DFT results

Calculations on Br2GaI in C2/m, No. 12 with rev-vdW-DF2 yield a G_Hill of 8.99 GPa, a Young's modulus (Voigt–Reuss–Hill average) of 23.14 GPa and a ν (Hill average) of 0.287.

With MACE-MPA-0 (machine-learned potential), we obtain for Co4Cu3Pd in P-6m2, No. 187 a G_Hill of 64.78 GPa, a Young's modulus (Voigt–Reuss–Hill average) of 171.8 GPa, an elastic modulus C11 of 283.4 GPa, an elastic modulus C12 of 158.4 GPa, an elastic modulus C13 of 85.95 GPa and an elastic modulus C33 of 266.1 GPa.

With DFT-PBEsol, we obtain for AsIn6Sb5 in Pmm2, No. 25 a G_Hill of 20.84 GPa, a Young's modulus (Voigt–Reuss–Hill average) of 54.07 GPa, a ν (Hill average) of 0.297, a H_V (empirical estimate) of 3.147 GPa, a polycrystalline longitudinal sound velocity of 3.572 km/s and a v_t (polycrystal) of 1.919 km/s.

Calculations on HfTiSi2C4 in P3m1 with PET-OMat-S (machine-learned potential) yield a G_Hill of 67.52 GPa, a Young's modulus (Voigt–Reuss–Hill average) of 178.8 GPa, an elastic modulus C11 of 300.9 GPa, an elastic modulus C12 of 101.9 GPa, an elastic modulus C13 of 99.39 GPa and an elastic modulus C33 of 322.3 GPa.

Calculations on CdLa2O2P2Zn in P-4m2, No. 115 with BEEF-vdW yield a G_Hill of 34.01 GPa, a Young's modulus (Voigt–Reuss–Hill average) of 87.13 GPa, an elastic modulus C11 of 150.8 GPa, an elastic modulus C12 of 39.84 GPa and an elastic modulus C13 of 37.00 GPa.

With MACE-MPA-0 (machine-learned potential), we obtain for ordered Y2Se0.5Te2.5 in C2/m, No. 12 (in the unit cell of Y4STe5) a G_Hill of 19.96 GPa, a Young's modulus (Voigt–Reuss–Hill average) of 49.74 GPa, a ν (Hill average) of 0.246, a polycrystalline longitudinal sound velocity of 3.339 km/s, a v_t (polycrystal) of 1.939 km/s and an elastic Debye temperature θ_D of 198.6 K.

With PET-OMat-S (machine-learned potential), we obtain for CuIrO4 in I4_1md, No. 109 a G_Hill of 58.37 GPa, a Young's modulus (Voigt–Reuss–Hill average) of 158.4 GPa, an elastic modulus C11 of 352.5 GPa, an elastic modulus C12 of 61.63 GPa, an elastic modulus C13 of 134.4 GPa and an elastic modulus C33 of 294.5 GPa.

With PET-OMAD-S (machine-learned potential), we obtain for AlIn6P7 in R3m, No. 160 a G_Hill of 31.78 GPa, a Young's modulus (Voigt–Reuss–Hill average) of 82.22 GPa, an elastic modulus C11 of 115.3 GPa, an elastic modulus C12 of 44.96 GPa, an elastic modulus C13 of 37.92 GPa and an elastic modulus C33 of 125.8 GPa.

With SevenNet-0 (machine-learned potential), we obtain for CuIn2PSe2 in I-4m2 a G_Hill of 21.00 GPa, a Young's modulus (Voigt–Reuss–Hill average) of 55.65 GPa, an elastic modulus C11 of 86.82 GPa, an elastic modulus C12 of 31.42 GPa, an elastic modulus C13 of 42.21 GPa and an elastic modulus C33 of 72.33 GPa.

Calculations on Ag6Au2Mn in P-1, No. 2 with SevenNet-l3i5 (machine-learned potential) yield a G_Hill of 19.97 GPa, a Young's modulus (Voigt–Reuss–Hill average) of 56.25 GPa, a ν (Hill average) of 0.408, a polycrystalline longitudinal sound velocity of 3.366 km/s, a v_t (polycrystal) of 1.325 km/s and an elastic Debye temperature θ_D of 171.3 K.

Experimentally, Lu2Si2O7 (C2/m) has a Young's modulus of 178 GPa. With DFT-r2SCAN, we obtain for β-lutetium pyrosilicate a G_Hill of 67.88 GPa, a Young's modulus (Voigt–Reuss–Hill average) of 178.2 GPa, a ν (Hill average) of 0.312, a polycrystalline longitudinal sound velocity of 6.336 km/s and a v_t (polycrystal) of 3.308 km/s.

Calculations on Hg2In3Li3Se8 in P-4, No. 81 with PET-OMat-S (machine-learned potential) yield a G_Hill of 13.99 GPa, a Young's modulus (Voigt–Reuss–Hill average) of 36.71 GPa, an elastic modulus C11 of 42.96 GPa, an elastic modulus C12 of 25.29 GPa, an elastic modulus C13 of 27.71 GPa and an elastic modulus C33 of 45.90 GPa.

With SevenNet-l3i5 (machine-learned potential), we obtain for ordered Cs0.75Na0.25Se in Immm, No. 71 a G_Hill of 4.71 GPa, a Young's modulus (Voigt–Reuss–Hill average) of 12.30 GPa, a ν (Hill average) of 0.306, a polycrystalline longitudinal sound velocity of 2.136 km/s, a v_t (polycrystal) of 1.129 km/s and an elastic Debye temperature θ_D of 108.5 K.

With PET-OMat-S (machine-learned potential), we obtain for CoNiPt2Sc4 in R-3m, No. 166 a G_Hill of 36.71 GPa, a Young's modulus (Voigt–Reuss–Hill average) of 100.1 GPa, an elastic modulus C11 of 182.4 GPa, an elastic modulus C12 of 97.46 GPa, an elastic modulus C13 of 85.67 GPa and an elastic modulus C33 of 195.1 GPa.

Calculations on lithium hexafluorostannate in R3, No. 146 with PET-MAD-S 1.6 (machine-learned potential) yield a G_Hill of 23.57 GPa, a Young's modulus (Voigt–Reuss–Hill average) of 58.41 GPa, an elastic modulus C11 of 79.37 GPa, an elastic modulus C12 of 25.35 GPa, an elastic modulus C13 of 18.15 GPa and an elastic modulus C33 of 58.76 GPa.

With SevenNet-0 (machine-learned potential), we obtain for beta-zinc tetraborate a G_Hill of 113.3 GPa, a Young's modulus (Voigt–Reuss–Hill average) of 288.1 GPa, a ν (Hill average) of 0.271, a polycrystalline longitudinal sound velocity of 9.582 km/s, a v_t (polycrystal) of 5.371 km/s and an elastic Debye temperature θ_D of 898.5 K.

Calculations on CdIn2SnAs3P in P1 with PET-OMAD-S (machine-learned potential) yield a G_Hill of 25.81 GPa, a Young's modulus (Voigt–Reuss–Hill average) of 66.86 GPa, a frequency of the highest optical mode at Γ in the computed cell of 318.3 cm⁻¹, an energy per atom referenced to the Cm-ordered phase with 67% unlike pairs of 6.979 meV atom⁻¹, a ν (Hill average) of 0.295 and a polycrystalline longitudinal sound velocity of 4.046 km/s.

With MEAM (force field), we obtain for Mn3Ni in I4/mmm, No. 139 a G_Hill of 47.61 GPa, a Young's modulus (Voigt–Reuss–Hill average) of 128.8 GPa, an elastic modulus C11 of 188.3 GPa, an elastic modulus C12 of 124.9 GPa, an elastic modulus C13 of 124.3 GPa and an elastic modulus C33 of 187.2 GPa.

With SevenNet-l3i5 (machine-learned potential), we obtain for NiRu3Zr2 in R-3m, No. 166 a G_Hill of 28.97 GPa, a Young's modulus (Voigt–Reuss–Hill average) of 82.70 GPa, an elastic modulus C11 of 244.0 GPa, an elastic modulus C12 of 182.5 GPa, an elastic modulus C13 of 163.7 GPa and an elastic modulus C33 of 209.4 GPa.

Calculations on Y4AuZn in P4/mmm with MACE-MPA-0 (machine-learned potential) yield a G_Hill of 25.29 GPa, a Young's modulus (Voigt–Reuss–Hill average) of 65.38 GPa, an elastic modulus C11 of 86.13 GPa, an elastic modulus C12 of 32.56 GPa, an elastic modulus C13 of 40.61 GPa and an elastic modulus C33 of 72.98 GPa.

With PET-OMat-S (machine-learned potential), we obtain for PtS4Sn in Pma2, No. 28 a G_Hill of 27.06 GPa, a Young's modulus (Voigt–Reuss–Hill average) of 67.08 GPa, a frequency of the highest optical mode at Γ in the computed cell of 339.7 cm⁻¹, an energy relative to the ordered Imma structure of -3.976 meV atom⁻¹, a ν (Hill average) of 0.239 and a polycrystalline longitudinal sound velocity of 3.836 km/s.

Calculations on CsAgO in I4/mmm (on the lattice of CsAuO) with DFT-r2SCAN yield a G_Hill of 9.32 GPa, a Young's modulus (Voigt–Reuss–Hill average) of 24.89 GPa, an elastic modulus C11 of 41.95 GPa, an elastic modulus C12 of 18.24 GPa and an elastic modulus C13 of 14.77 GPa.

Calculations on BaLiSe3Y in Cmcm, No. 63 with MACE-MPA-0 (machine-learned potential) yield a G_Hill of 19.30 GPa, a Young's modulus (Voigt–Reuss–Hill average) of 50.10 GPa, a ν (Hill average) of 0.298, a polycrystalline longitudinal sound velocity of 3.736 km/s, a v_t (polycrystal) of 2.004 km/s and an elastic Debye temperature θ_D of 221.9 K.

Calculations on Fe3MnN4 in P-43m, No. 215 with PET-OMat-S (machine-learned potential) yield a G_Hill of 50.40 GPa, a Young's modulus (Voigt–Reuss–Hill average) of 141.7 GPa, an elastic modulus C11 of 290.0 GPa, an elastic modulus C12 of 229.0 GPa, an elastic modulus C44 of 70.53 GPa and a ν (Hill average) of 0.405.

Calculations on BaO6RhTa in P312, No. 149 with MACE-MPA-0 (machine-learned potential) yield a G_Hill of 30.90 GPa, a Young's modulus (Voigt–Reuss–Hill average) of 82.02 GPa, an elastic modulus C11 of 149.3 GPa, an elastic modulus C12 of 74.45 GPa, an elastic modulus C13 of 49.23 GPa and an elastic modulus C33 of 95.67 GPa.

Calculations on ZrRuFeSn in F-43m (on the lattice of ZrRuFeGe) with DFT-r2SCAN yield a G_Hill of 146.8 GPa, a Young's modulus (Voigt–Reuss–Hill average) of 378.6 GPa, an elastic modulus C11 of 485.3 GPa, an elastic modulus C12 of 207.6 GPa and an elastic modulus C44 of 152.3 GPa.

Calculations on LiNbS2 in P-6m2, No. 187 with PET-OMat-S (machine-learned potential) yield a G_Hill of 23.67 GPa, a Young's modulus (Voigt–Reuss–Hill average) of 64.74 GPa, an elastic modulus C11 of 164.2 GPa, an elastic modulus C12 of 52.60 GPa, an elastic modulus C13 of 35.99 GPa and an elastic modulus C33 of 156.3 GPa.

Calculations on FrK2Ag3Sb2 in R-3m with DFT-PBEsol yield a G_Hill of 12.13 GPa, a Young's modulus (Voigt–Reuss–Hill average) of 30.59 GPa, an elastic modulus C11 of 36.35 GPa, an elastic modulus C12 of 13.30 GPa and an elastic modulus C13 of 14.94 GPa.

With MACE-MPA-0 (machine-learned potential), we obtain for Al4Co5NiTiW in Pmmm, No. 47 a G_Hill of 69.41 GPa, a Young's modulus (Voigt–Reuss–Hill average) of 186.5 GPa, a ν (Hill average) of 0.344, a polycrystalline longitudinal sound velocity of 6.101 km/s, a v_t (polycrystal) of 2.977 km/s and an elastic Debye temperature θ_D of 432.0 K.

With MACE-MPA-0 (machine-learned potential), we obtain for Mo2NiW in P4/mmm, No. 123 a G_Hill of 63.67 GPa, a Young's modulus (Voigt–Reuss–Hill average) of 177.3 GPa, an elastic modulus C11 of 322.1 GPa, an elastic modulus C12 of 243.8 GPa, an elastic modulus C13 of 253.7 GPa and an elastic modulus C33 of 334.2 GPa.

With MACE-MPA-0 (machine-learned potential), we obtain for LiZrNiIn in P4222 a G_Hill of 37.43 GPa, a Young's modulus (Voigt–Reuss–Hill average) of 96.64 GPa, a frequency of the highest optical mode at Γ in the computed cell of 382.0 cm⁻¹, an energy relative to the ordered F-43m structure of 196.3 meV atom⁻¹, a ν (Hill average) of 0.291 and a polycrystalline longitudinal sound velocity of 4.360 km/s.

With DFT-r2SCAN, we obtain for In8As7Sb in P-4m2 a G_Hill of 26.94 GPa, a Young's modulus (Voigt–Reuss–Hill average) of 69.41 GPa, an elastic modulus C11 of 95.82 GPa, an elastic modulus C12 of 25.64 GPa, an elastic modulus C13 of 42.72 GPa and an elastic modulus C33 of 77.71 GPa.